* Ag2BiSbSe4 (Imma, #74): r2SCAN+rVV10 ΔEf -0.27 eV per atom
* PbMnTeO6 (P312, #149): a Pourbaix diagram (r2SCAN+U, with tabulated energies of ions and oxides) maximum percentage of non-O, non-H atoms lost to dissolution or gas evolution at pH 0 from 1.23 to 1.8 V 67 %, Pilling–Bedworth ratio for the O-containing solids formed at the material's least stable point from 1.23 to 1.8 V at pH 0 0.3
* LiCo2Ga (Fm-3m): GGA-PBE ΔEf -0.04 eV per atom
* lead iron tantalate (Pb2FeTaO6) (Amm2, #38): r2SCAN+U maximum local magnetic moment 3.91 μ_B, magnetic polarization J 0.00 T, energy advantage of parallel spin alignment over the best alternative arrangement -178 meV per magnetic atom; vs expt.: Pb2FeTaO6 (alloy, R3m): ordered moment = 3.08 μB (for Fe, 10 K, neutron powder diffraction)
* SrAlSbTe4 (Pnma): r²SCAN magnetic moment 0.00 Bohr magnetons per atom
* NaTaSe2 (P63/mmc): HSE calculated energy gap 0.95 eV
* Au3TeBr (R3m, #160): r2SCAN+rVV10 magnetic moment 0.00 Bohr magnetons per atom
* potassium hydrogen sulfate (KHSO4) (P1, #1): r²SCAN r2SCAN high-frequency relative permittivity 2.25
* NaNbS2 (P63/mmc, #194): HSEsol ΔEf -1.44 eV per atom
* Al3PSe3 (Cc, #9): r²SCAN density 3.52 g cm⁻³, decomposition energy (negative if stable) 14 meV/atom, cohesive energy Ec 4.02 eV per atom
* BaHg2F6 (P-6, #174): r²SCAN density 8.48 g cm⁻³, decomposition energy (negative if stable) 43 meV/atom, cohesive energy Ec 3.34 eV per atom
* KFe4GeO8 (P3, #143): r²SCAN maximum local magnetic moment 3.60 μ_B, magnetic polarization J 0.61 T